Simulation summary

According to r2SCAN+rVV10 with independent particles and HSE06's gap, where absorption reaches 1 per μm, CsGaSe2-mC16 (remark: by direct transitions alone, 0.21 eV above the indirect gap) has an E(α = 1 μm⁻¹) of 3.75 eV. According to PBEsol, at 300 K with vibrations, Y3ZrC2H4 (P-3m1, trigonal) has a vibrationally corrected PBEsol equilibrium volume at 300 K of 12.78 Å³ per atom. At the r2SCAN+rVV10 level, ordered Cd0.5Zn0.5SiAs2 (P2221, orthorhombic) shows a magnetic moment per atom of 0.0 Bohr magnetons per atom. According to r2SCAN's bands fitted to HSE06's (with spin-orbit coupling), Cs2Ni3S4 (Fmmm) (temperature: 600, bands: hse06, doping: 21) has a HSE06+SOC band gap of the bands used (negative for band overlap) of 2.41 eV. According to r2SCAN+rVV10, Y4IrI5 (C2/m, monoclinic) has a maximum Drude plasma frequency of 1.80 eV and a ratio of the highest to the intermediate plasma energy ħω_p of 2.7. According to r2SCAN, WFeP2 (P63/mmc) has a mass per unit volume of 9.32 g/cm3, an energy relative to competing phases of 25 meV per atom, a cohesive energy of 5.26 eV atom⁻¹ and an electronic DOS g(E_F) of 0.33 per eV per atom. According to an independent-particle absorption spectrum with spin-orbit coupling (r2SCAN, with HSE06's shift), Cs2Ag3I7 (Pm, monoclinic) (gap: HSE06, wavelength: 589, thickness: 500) has a calculated energy of the absorption threshold above the fundamental gap, including spin–orbit interaction of 0.17 eV, a refractive index n at 589 nm (with SOC) of 3.42 and an optical birefringence at λ = 589 nm with spin-orbit interaction of 3.236. At the r2SCAN, for the best-conducting or the mean polarisation level, CaIn2 (P63/mmc) shows an E_pl of the lowest plasmon mode (best-conducting or average polarization) of 11.53 eV. According to Boltzmann equation in PET-MAD, on a structure that the potential relaxed and DFT didn't, SrTeS3 (P21/c) (temperature: 300) has an isotropic average of the lattice thermal conductivity κ_l at 300 K from MLP-based BTE calculations of 0.88 W/m-K, a lattice thermal conductivity along the most conductive direction at 300 K from the Boltzmann transport equation with a machine-learned potential of 0.99 W/m-K, a LTC in the most thermally resistive direction at 300 K from the phonon Boltzmann equation with MLIP force constants of 0.81 W/m-K, a ratio of κ_L along the most conductive direction to that along the least conductive at 300 K (Boltzmann transport, ML interatomic potential) of 1.22, a mean phonon thermal conductivity κ_ph at 300 K for isotopically pure material (Boltzmann transport, machine-learned force field) of 0.88 W/m-K and a mean relative phonon linewidth at 300 K (BTE, machine-learning potential) of 3.9 %. According to r2SCAN, K2Ba2O3 (I213, cubic) has a mass per unit volume of 4.62 g/cm3, an energy relative to competing phases of 50 meV per atom and a cohesive energy of 4.07 eV atom⁻¹. At the r2SCAN level, Ba4Sb2O (Cmcm, orthorhombic) shows a magnetic moment per atom of 0.0 Bohr magnetons per atom. At the linear response in PBEsol level, PdPtPo2 (P-3m1, trigonal) shows an electron-phonon coupling constant λ of 0.56. At the HSE06 level, SbO2F (C2/c, monoclinic) shows a calculated E_g (direct) of 3.48 eV. According to PBEsol, at 300 K with vibrations, EuGe2-type BaSi2 has a vibrationally corrected PBEsol equilibrium volume at 300 K of 24.75 Å³ per atom. In the lab, it shows a volume of 25.20 Å³/atom (diffraction). At the r2SCAN+rVV10 level, LiIn3Bi (I4mm, tetragonal) shows a magnetic moment per atom of 0.0 Bohr magnetons per atom. According to HSE06, Ag3SbSe4 (Pmn21, orthorhombic) has a calculated E_g (direct) of 0.88 eV.